Computed values

DFT (PBEsol) run on AgBiPCl, sheet finished: theoretical smallest direct gap = 0.833 eV
PET-OMat-S+D3(BJ) (machine-learned potential) run on AlIn₂SbAs₂ in P3m1, no. 156, -1.6% equibiaxial strain in (0001) (remark: without LO-TO splitting) finished: highest Γ-point phonon frequency = 346 cm⁻¹
r2SCAN meta-GGA run on GaTe, nanosheet finished: E_vac − E_CBM = 3.70 eV
DFT (PBEsol) run on SnS in Pnma, no. 62, under uniaxial strain of -2% in the [001] direction finished: volume = 23.2 A^3/atom [experiment: unstrained SnS (Pnma): volume = 24.31 Å³/atom (diffraction)]
r2SCAN+rVV10 run on Ni₅PtFe₂Mn₂ in P4mm, no. 99 finished: volume = 12.0 A^3/atom
PBE+D2 run on SbTe in P6₃/mmc, no. 194 finished: average Fermi velocity = 5.109 10⁵ m/s, energy relative to the P-3m1 phase = 399.8 meV per atom
PET-OMat-S (machine-learned potential) run on InAlN2 in R3m, at 6 GPa finished: volume = 12.8 A^3/atom
PBE+D3(BJ) run on SbSBr in Pnma, no. 62, -1.2% equibiaxial strain in (100) finished: maximum first-shell bond length around antimony = 2.937 angstrom, out-of-plane strain ε⊥ for the (100) orientation = 0.979 %
MACE-MPA-0 (machine-learned potential) run on NbReS4 in P-6m2 (remark: doubtful: it includes the strain energy of another functional's geometry) finished: E_f = -0.65 eV/atom
HSE06 hybrid DFT run on ScGaN2 in P-3m1, on the lattice of ScInN2 finished: theoretical smallest direct gap = 1.936 eV
Stillinger-Weber (force field) run on ordered CdSe₀.₇₅S₀.₂₅ in P-43m, no. 215 finished: volume = 26.9 A^3/atom
PBE+D3(BJ) run on SnGeSe4 in P2/m, -1% uniaxial strain along [001] (remark: doubtful) finished: average DOS within approximately ±0.2 eV of the Fermi level = 0.135 states/eV per atom
DFT (PBEsol) run on Ni₂PdPtGe₄ in Pm, no. 6 finished: average DOS within approximately ±0.2 eV of the Fermi level = 0.312 states/eV per atom
r2SCAN meta-GGA run on SiSn in R-3m finished: E_f = 0.25 eV/atom
rVV10 run on VSiC2 in P-4m2 finished: DOS at the Fermi level = 0.611 states/eV per atom, average Fermi velocity = 2.745 10⁵ m/s, largest on-site spin moment = 0.574 μ_B
SevenNet-l3i5 (machine-learned potential) run on MgSnSi2O7 in C2 (remark: without LO-TO splitting) finished: highest Γ-point phonon frequency = 1115 cm⁻¹
DFT-LDA run on B1 HfC (remark: without LO-TO splitting) finished: highest Γ-point phonon frequency = 457 cm⁻¹
GLLB-SC run on SnGeSe2 in Pmc21 finished: hole effective mass mh* harmonically averaged over directions = 0.401 m_0
PET-OMAD-S (machine-learned potential) run on BeCd₃S₃Se in R3m, no. 160 (remark: without LO-TO splitting) finished: highest Γ-point phonon frequency = 474 cm⁻¹
DFT (PBEsol) run on Cu₃Ru in P4/mmm, no. 123, +4.5% [110]/[001] shear strain finished: average nearest-neighbor distance = 2.484 angstrom, shortest bond length from Cu to its first coordination sphere = 2.468 angstrom, maximum first-shell bond length around copper = 2.692 angstrom
MACE-MPA-0 (machine-learned potential) run on Ta₃Sr₂BaO₉ in Cmmm, no. 65 finished: volume = 13.6 A^3/atom
r2SCAN meta-GGA run on FeAu₂ScO₄ in C2/m, no. 12, +0.5% equibiaxial strain in (001) finished: maximum first-shell bond length around iron = 2.066 angstrom, out-of-plane strain ε⊥ for the (001) orientation = -0.279 %
DFT (PBE) run on corundum-type In₂S₃, -1.5% equibiaxial strain in (11-20) finished: theoretical smallest direct gap = 0.802 eV [experiment: unstrained In2S3 (β, I41/amd): smallest direct gap = 2.0 eV (300 K, optical)]
DFT (PBEsol) run on y-Y₂Si₂O₇, under uniaxial strain of +1% in the [100] direction finished: maximum first-shell bond length around oxygen = 1.691 angstrom, average lateral strain = -0.299 %
DFT (PBE) run on LuInSi2O7 in C2 finished: ρ = 5.450 g/cm^3, average nearest-neighbor distance = 1.743 angstrom, lattice parameter a = 6.769 angstrom, b-axis lattice constant = 8.848 angstrom, unit-cell edge length c = 4.767 angstrom, lattice parameter β (conventional cell) = 102.1 degrees
HSE06 hybrid DFT run on Cr₂AlCuSe₆ in R3, no. 146 finished: net spin moment = 0.47 μ_B/atom
DFT (PBEsol) run on In₃AsSb₂ in Imm2, no. 44, (001)-plane biaxial strain: +2.25%, cell clamped out of plane finished: average nearest-neighbor distance = 2.741 angstrom, shortest bond length from In to its first coordination sphere = 2.678 angstrom, maximum first-shell bond length around indium = 2.869 angstrom
r2SCAN+SOC run on ZrMoN₂ in P-6m2, no. 187 finished: E_f = -1.00 eV/atom
DFT-LDA run on ordered Mg₀.₅Zn₀.₅Se in Cm, no. 8, under uniaxial strain of -2.4% in the [001] direction finished: me* = 0.13 m_0
PET-OMat-S (machine-learned potential) run on RuTaN in P4/nmm, no. 129 finished: c44 = 136.6 GPa, isotropic Poisson ratio (VRH) = 0.262, longitudinal wave velocity of the polycrystalline aggregate = 6.097 km/s, transverse wave speed cT in a polycrystalline solid = 3.462 km/s, θD from elastic constants = 498.1 K
DFT (PBE) run on AlInPt in F-43m, no. 216, +2.4% equibiaxial strain in (001) finished: volume = 20.5 A^3/atom
DFT (PBE) run on CoSr₂O₂I₂, nanosheet finished: net spin moment = 0.36 μ_B/atom